- LaY2Sn [P4mm]: PBEsol electronic density of states near the Fermi level (within about 0.2 eV) 1.090 states/eV per atom, mean carrier speed at the Fermi energy 2.803 10⁵ m/s, G_Hill 24.63 GPa, modulus of elasticity (Hill average) 63.59 GPa, isotropically averaged Drude plasma energy 3.247 eV, intraband plasma frequency ωp (E ∥ ab) 3.013 eV
- Nb2AlLuO8 [Cm, monoclinic]: r2SCAN ε(0) 17.3
- Er2ScInO [P4/mmm]: PBEsol+SOC electronic density of states near the Fermi level (within about 0.2 eV) 2.618 states/eV per atom, maximum atom-resolved spin moment 2.284 μB, maximum magnitude of the site-projected orbital moment 3.437 μB
- Al6Ni4NbTa [I4/mmm, tetragonal]: r2SCAN (remark: without LO-TO splitting) ω_max(Γ) 368 cm⁻¹
- Ga2SSe2 [Cm]: LDA conduction-band effective mass 0.14 m₀
- aluminum arsenate [P21, monoclinic]: HSE06 (remark: without LO-TO splitting) ω_max(Γ) 1119 cm⁻¹
- ScAuS2 [R-3m, rhombohedral]: LDA ΔEf -1.27 eV/atom
- AlCo3W2 [Cmmm, orthorhombic], (001) biaxial strain, ε∥ = -3.6%, ε⊥ = 0: EAM (force field) frequency of the lowest Γ-point optical mode (negative values denote imaginary frequencies) 58.27 cm⁻¹
- Pt3Mo [Pmmm, orthorhombic]: r2SCAN electronic density of states near the Fermi level (within about 0.2 eV) 0.683 states/eV per atom, mean carrier speed at the Fermi energy 5.614 10⁵ m/s, isotropically averaged Drude plasma energy 6.674 eV, bulk resistivity × MFP, directional mean 7.255 10⁻¹⁶ Ω m²
- Sn2GeSi5 [P3m1], -1.6% biaxial strain in the (0001) plane: HSE06 (remark: doubtful) calculated electronic band gap 0.27 eV
- CuYSrS3 [Cmcm, orthorhombic]: PBEsol frequency of the lowest Γ-point optical mode (negative values denote imaginary frequencies) 59.75 cm⁻¹, average electronic part of the relative permittivity 6.947, directionally averaged long-wavelength refractive index 2.636
- NiPtFe4 [Cmmm, orthorhombic]: PBEsol (remark: without LO-TO splitting) ω_max(Γ) 298 cm⁻¹
- Cd3Hg2S2Te3 [Imm2, orthorhombic]: PBEsol ΔEf -0.34 eV/atom
- ZnSnTe2 [R-3m]: BEEF-vdW volume per atom 29.2 Å3/atom
- Hf4CN3 [Pm-3m]: PBEsol ΔEf -1.70 eV/atom
- HfTlRbF6 [P312, trigonal]: PBEsol volume per atom 21.7 Å3/atom
- IGZO [R3m, rhombohedral], under biaxial strain of +2% in the (0001) plane: PBEsol (remark: without LO-TO splitting) ω_max(Γ) 625 cm⁻¹
- chalcopyrite CuGaSe2 [I-42d], at 2 GPa: PET-OMAD-S (machine-learned potential) volume per atom 20.9 Å3/atom [experiment: CuGaSe2 (I-42d) at ambient pressure: volume = 21.76 Å³/atom (293 K, diffraction)]
- BiMgAg [F-43m, cubic], external pressure of 3 GPa: r2SCAN (remark: without LO-TO splitting) ω_max(Γ) 172 cm⁻¹
- Zn4MgO5 [I-4m2, tetragonal]: r2SCAN directionally averaged hole effective mass (harmonic mean) 0.780 m₀
- CuIn2PS2 [I-4m2]: r2SCAN a-axis lattice constant 4.040 Å, unit-cell parameter c 16.70 Å, crystallographic density Dx 4.731 g/cm³, mean nearest-neighbour distance 2.424 Å
- KHS [P21/m]: LDA (remark: doubtful: it relaxed to a cell whose proportions differ from the given one's by over 8%) volume per atom 20.6 Å3/atom
- Al2Ga2PN3 [P3m1, trigonal]: PET-MAD-S 1.6 (machine-learned potential) bulk modulus B0 152 GPa
- ZnMgCl2 [C2/m, monoclinic]: PET-OMat-S (machine-learned potential) volume per atom 29.9 Å3/atom